DFT results

B2 PdCu, substitutional silicon on the copper site (SiCu), 12.5% Si by DFT-r2SCAN -> lattice constant a 2.975 Å, average bond length at the dopant site (8 nearest neighbors) 2.519 Å, relative change in volume per atom -0.434 %
CsCuZnSe2 [Cmme, #67], substitutional sulfur on the selenium site (SSe), 12.5% S by DFT-HSE06 -> lattice constant a 6.301 Å, b 14.27 Å, c 6.256 Å, average bond length at the dopant site (3 nearest neighbors) 2.309 Å, relative change in volume per atom -1.204 %
HfO2 (hafnium oxide) [Pca2_1, #29], substitutional lead on the hafnium site (PbHf), 25% Pb by DFT-r2SCAN -> lattice constant a 5.337 Å, b 5.079 Å, c 5.126 Å, average bond length at the dopant site (7 nearest neighbors) 2.245 Å, relative change in volume per atom 4.056 %
PdNiCuSn [I-4m2, #119] by DFT-r2SCAN -> lattice constant a 3.935 Å, c 7.328 Å
FeCoPtNi [Pmmm, #47], substitutional copper on the cobalt site (CuCo), 12.5% Cu by DFT-PBEsol -> lattice constant a 3.593 Å, b 3.617 Å, c 3.679 Å, average bond length at the dopant site (12 nearest neighbors) 2.587 Å, relative change in volume per atom 0.337 %
Bi3SbSe3 [P2_1/m, #11], substitutional magnesium on the bismuth site (MgBi) (next to 1 Sb and 5 Se), 1 in 12 by DFT-r2SCAN -> lattice constant a 9.001 Å, b 4.235 Å, c 12.04 Å, average bond length at the dopant site (6 nearest neighbors) 2.857 Å, relative change in volume per atom -0.773 %
B20 CoSi [P213], Ag substituting for Si, 6.25% Ag by DFT-r2SCAN -> lattice constant a 4.425 Å, average bond length at the dopant site (13 nearest neighbors) 2.614 Å, relative change in volume per atom 2.913 %
Pb4O2SBr2 [C2/m] by DFT-HSE06 -> lattice constant a 15.94 Å, b 4.049 Å, c 7.762 Å, theoretical density 7.343 g/cc, average nearest-neighbor distance 2.539 Å, lattice angle β of the conventional cell 108.1 deg
Ba2Lu2O5 [P4/mmm] by DFT-r2SCAN -> lattice constant a 4.307 Å, c 8.328 Å
ordered In0.75Al0.25As0.875Sb0.125 [P3m1, #156] by DFT-r2SCAN -> lattice constant a 4.268 Å, c 28.23 Å
beta2-Na2ThF6, substitutional oxygen on the fluorine site (OF) (3-fold site), 1 in 18 by DFT-HSE06 -> lattice constant a 6.045 Å, c 3.847 Å, average bond length at the dopant site (3 nearest neighbors) 2.413 Å, relative change in volume per atom 0.751 %
TaW2B4 [Immm, #71] by DFT-r2SCAN -> lattice constant a 3.095 Å, b 3.206 Å, c 13.87 Å, theoretical density 14.28 g/cc, average nearest-neighbor distance 2.047 Å, mean interatomic distance between boron and its 2 nearest neighbouring atoms 1.825 Å
Zr6TiC7 [R-3m, #166] by DFT-r2SCAN -> lattice constant a 3.300 Å, c 56.41 Å
ordered Hg0.2Zn0.8S0.2Se0.8 [R3m, #160], substitutional arsenic on the selenium site (AsSe) (site 1 of 4), 1 in 12 by DFT-r2SCAN -> lattice constant a 4.009 Å, c 50.10 Å, average bond length at the dopant site (4 nearest neighbors) 2.390 Å, relative change in volume per atom -0.215 %
SrNi4Sn2 [I4/mcm, #140] by DFT-r2SCAN -> lattice constant a 7.835 Å, c 7.726 Å, theoretical density 7.840 g/cc, average nearest-neighbor distance 2.611 Å, smallest interatomic separation 2.493 Å [measured: a = 7.892, c = 7.748 Å (cell quoted from ICSD entry 418131)]
In2AlAs2Sb [Cm, #8], substitutional selenium on the arsenic site (SeAs) (site 2 of 4), 12.5% Se by DFT-r2SCAN -> lattice constant a 22.48 Å, b 4.364 Å, c 7.554 Å, average bond length at the dopant site (4 nearest neighbors) 2.734 Å, relative change in volume per atom 1.598 %